When Mo2SSeTe2 (P-6m2) (P-6m2 ordering, 0% unlike pairs) is calculated with r2SCAN+rVV10, the calculated bandgap is 0.00 eV.
We ran HSE06@PBE on Cd2HgTe3 (I-4m2) (-1.6% biaxial strain in the (001) plane) (remark: doubtful: the k-mesh, or the interpolation on it, may be too coarse) and found that its calculated bandgap is 0.92 eV.
We ran hybrid DFT (HSE06) on ZnHgCdS3 (Imm2) and found that its calculated bandgap is 1.82 eV.
We ran optB86b-vdW on HfNbV2O8 (P2) (no spin) and found that its calculated bandgap is 0.00 eV.
We ran DFT-PBE on Be2Ge (Fm-3m) (under biaxial strain of +1.5% in the (110) plane) and found that its calculated bandgap is 0.00 eV.
When AlNiLa2O6 (P4/mmm) is calculated with SCAN, the calculated bandgap is 0.00 eV.
We ran HSE06@PBE on a nanosheet of SnGeO2 and found that its calculated bandgap is 2.56 eV.
We ran DFT-PBEsol on PdPt3GeSi3 (Pm) (under biaxial strain of +1.5% in the (100) plane) and found that its calculated bandgap is 0.00 eV.
When VHfTaS6 (P3m1) is calculated with DFT (r2SCAN), the calculated bandgap is 0.00 eV.
When Mo2W2S7Se (P3m1) ((0001) in-plane biaxial strain of +2%, no out-of-plane cell relaxation) is calculated with HSE06@PBE, the calculated bandgap is 0.77 eV.
We ran HSEsol on BiScO3 (R3c) and found that its calculated bandgap is 4.18 eV.
We ran GW (G0W0 from PBE) on CaF2 (Fm-3m) and found that its calculated bandgap is 10.39 eV. When CaF2 (Fm-3m) is measured, the band gap is 12.5 eV.
When Ga6Al2P7As (P3m1) (+2.25% biaxial strain in the (0001) plane, other dimensions held) is calculated with DFT (r2SCAN), the calculated bandgap is 1.41 eV.
We ran hybrid DFT (HSE06) on wurtzite AlP (P63mc) and found that its calculated bandgap is 2.75 eV. Experimentally, AlP (F-43m) has a band gap of 2.45 eV (300 K).
We ran PBE+D3(BJ) on CdNTe3 (C2/m) and found that its calculated bandgap is 0.00 eV.
When Rb2P3 (Fmmm) is calculated with DFT-PBE, the calculated bandgap is 0.75 eV.
When Ni3Co (I4/mmm) (+1% strain applied along the [001] axis) is calculated with WC, the calculated bandgap is 0.00 eV.
When Ga2PAs (Cm) ((100) in-plane biaxial strain of -3%, no out-of-plane cell relaxation) is calculated with GW (G0W0 from PBE), the calculated bandgap is 1.50 eV. Experiment gives unstrained Ga2PAs (alloy, F-43m) a band gap of 2.0 eV (300 K).
When SnPbTe2 (R-3m) is calculated with hybrid DFT (HSE06), the calculated bandgap is 0.61 eV.
When Ge2N2O (C2/m) is calculated with hybrid DFT (HSE06), the calculated bandgap is 2.01 eV.
We ran AM05 on PtCuOSe (R3m) (-1.5% biaxial strain in the (10-10) plane, other dimensions held) and found that its calculated bandgap is 0.00 eV.
When calcite-type BaCO3 is calculated with PBE0, the calculated bandgap is 6.90 eV.
When Nb2GaScO8 (C222) is calculated with hybrid DFT (HSE06), the calculated bandgap is 3.33 eV.
We ran hybrid DFT (HSE06) on RuSe2 (P-3m1) and found that its calculated bandgap is 0.00 eV. Experimentally, RuSe2 (pyrite, Pa-3) has an optical gap of 1.0 eV (polycrystal).
When Sr2ZrTiO6 (I4/m) (+1.5% biaxial strain in the (110) plane) is calculated with DFT-PBE, the calculated bandgap is 2.61 eV.
When HfZrO4 (P-4m2) (+1.6% biaxial strain in the (001) plane) is calculated with HSE06@PBE, the calculated bandgap is 5.98 eV.
When SnCdNa2Se4 (C2/m) (under biaxial strain of -0.75% in the (010) plane) is calculated with GLLB-SC, the calculated bandgap is 0.98 eV.
When V2NbN3 (P-6m2) (on the lattice of Ta2NbN3) is calculated with LAK, the calculated bandgap is 0.00 eV.
We ran PW91 on AlN and found that its calculated bandgap is 4.10 eV. Experimentally, it has a band gap of 6.2 eV (adamantine, 300 K).
We ran r2SCAN+rVV10 on NiAs-type RhBi (P63/mmc) and found that its calculated bandgap is 0.00 eV. In experiments on it, the band gap is 0 eV (B8_1, a metal, no gap).
We ran WC on alpha-MnTe (P63/mmc) (under biaxial strain of +0.8% in the (0001) plane) and found that its calculated bandgap is 0.00 eV. When unstrained MnTe (NiAs type, P63/mmc) is measured, the band gap is 1.3 eV (bulk crystal).
We ran DFT-PBE on SnPbLa2O6 (R-3) (under biaxial strain of -1% in the (0001) plane) and found that its calculated bandgap is 2.47 eV.